Crystal; Space group; experiment; Method; V/N [Å³ per atom]
GdCu3O3; P2/c; -; r2SCAN; 14.4
TiFeOs2; Fm-3m; -; r2SCAN; 14.0
CaCuF4; I4/mcm; volume 12.43 Å³/atom (diffraction); r²SCAN+U; 12.4
Al5O3N3; Pmm2; -; r2SCAN; 11.3
monoclinic Cu₂SnPS₄F; P2₁, no. 4; -; r²SCAN+rVV10; 18.7
FeHgSn2; Aea2; -; r2SCAN; 23.4
Sc3AlN4; R-3m; -; r2SCAN; 10.6
hexagonal Ti₂V₃P₅; P6₃/mmc, no. 194; -; r²SCAN+rVV10; 14.8
K₂V₃O₈ fresnoite; -; -; HSE06; 16.4
ZrTa4Mn5; R-3m; -; r2SCAN; 14.4
monoclinic La₂ScNiPt₂C₄; P2₁/c, no. 14; -; r2SCAN; 15.9
hexagonal SiN; P6₃/mmc, no. 194; -; r2SCAN; 12.0
monoclinic CoMnFeCrN₄; Pc, no. 7; -; r2SCAN; 10.8
Fe5B2S; I4/mcm; -; r2SCAN; 9.9
monoclinic Mn₈CuAl₃B₈; P2/m, no. 10; -; r2SCAN; 9.7
MnZn2As2; R-3m; -; r2SCAN; 18.6